crystal  symmetry  case  theory  remark  result  experiment
orthorhombic K₂PdS₂  Immm, #71  -  r2SCAN  -  calculated electronic band gap 1.30 eV  -
MnP-type FeAs  Pnma  -  r2SCAN  -  D_calc 7.75 g/cm³; cohesive energy (E_coh) 3.87 eV per atom; DOS at the Fermi level 0.075 per eV per atom  density 7.83 g/cm³ (298 K)
tetragonal Co₂P  P4/nmm, #129  -  r2SCAN  -  D_calc 7.61 g/cm³; formation energy with respect to competing phases 99 meV atom⁻¹; cohesive energy (E_coh) 4.64 eV per atom; DOS at the Fermi level 0.35 per eV per atom  Co2P (Pnma): density 7.55 g/cm³ (X-ray)
perovskite-type YRh₃B  -  -  PBE  -  net magnetic moment μ 0.00 μ_B/atom  -
cubic LiCuTe  F4̄3m, #216  -  r2SCAN+rVV10  -  net magnetic moment μ 0.00 μ_B/atom  -
NiAlP  Pnma  -  PBE  -  ΔE_f -0.47 eV per atom  -
rhombohedral Sr₂FeRhO₆  R3̄m, #166  -  r2SCAN  -  D_calc 5.78 g/cm³; formation energy with respect to competing phases 32 meV atom⁻¹; cohesive energy (E_coh) 5.11 eV per atom; DOS at the Fermi level 0.26 per eV per atom  -
KPdAlCl6  P21/m  -  r2SCAN+rVV10  -  volume 26.6 Å^3/atom  -
tetragonal GeSiO₄  I4̄, #82  -  an optimally tuned hybrid (PBE-based, with a spin-orbit correction)  -  excess of the minimum direct energy gap over E_g as predicted by the optimally tuned hybrid 0.05 eV  -
rhombohedral GeTe  -  -  HSE06  -  calculated direct gap E_g^dir 0.96 eV; calculated band gap including spin-orbit coupling 0.63 eV  optical gap 0.5 eV
rhombohedral Li₂Ni₃MnO₈  R3̄m, #166  -  r2SCAN  -  D_calc 4.74 g/cm³; formation energy with respect to competing phases 18 meV atom⁻¹; cohesive energy (E_coh) 4.64 eV per atom; DOS at the Fermi level 0.30 per eV per atom  -
La2Hf4O11  Cm  -  r2SCAN  -  calculated direct gap E_g^dir 4.65 eV  -
trigonal IrTeI  P3m1, #156  -  r2SCAN+D4  -  ΔE_f -0.21 eV per atom  -
tetragonal Re₂NiP  I4̄, #82  -  r2SCAN  -  D_calc 15.06 g/cm³; formation energy with respect to competing phases 170 meV atom⁻¹; cohesive energy (E_coh) 5.93 eV per atom; DOS at the Fermi level 0.70 per eV per atom  -
costibite CoSbS  Pmn2₁, #31  -  r2SCAN+rVV10  -  D_calc 7.00 g/cm³; formation energy with respect to competing phases 13 meV atom⁻¹; cohesive energy (E_coh) 4.01 eV per atom  density 6.87 g/cm³ (marcasite type, 298 K, ordered, mineral costibite, X-ray density)
tetragonal LaOs₂As₂  I4/mmm, #139  -  r2SCAN  -  ΔE_f -0.52 eV per atom  -
tetragonal Gd₂MgPb₂  P4/mbm, #127  element: H  r2SCAN  -  calculated E_g after H filling 0.00 eV  -
tetragonal Mg₂Ti₃N₅  I4₁/a, #88  -  r2SCAN  -  ΔE_f -1.63 eV per atom  -
rhombohedral LiHoS₂  R3̄m, #166  -  PBE  -  bulk elastic modulus 49 GPa  -
orthorhombic Ni₅F₁₂  Cmmm, #65  -  r2SCAN+U  the magnetic order is undecided  maximum local magnetic moment 1.74 μB; μ_0M_s 0.25 T; energy by which FM order is favored over the best competing order -7 meV per magnetic atom  -
tetragonal RbKS  P4/nmm, #129  -  r2SCAN  -  net magnetic moment μ 0.00 μ_B/atom  -
RbYbI3  Pnma  -  r2SCAN+rVV10  -  G-modulus 9 GPa; Young's modulus 23 GPa  -
tetragonal Rb₂CrVF₆  P4/mmm, #123  -  r2SCAN+U  -  net magnetic moment μ 0.00 μ_B/atom  -
orthorhombic SrIBr  Pnma, #62  -  HSE06  -  calculated electronic band gap 4.54 eV  optical gap 5.7 eV (78 K)